Calculated properties

| Formula | Symmetry | Functional | Result | measured |
|---|---|---|---|---|
| β-Cu2HgI4 | I-42m | r2SCAN+rVV10 | atomic volume 32.1 Å3/atom | volume 32.45 Å³/atom (diffraction) |
| orthorhombic rhodium oxyhydroxide (RhO₂H) | Pnnm | PBE+D3 | formation energy from the elements -0.89 eV per atom | - |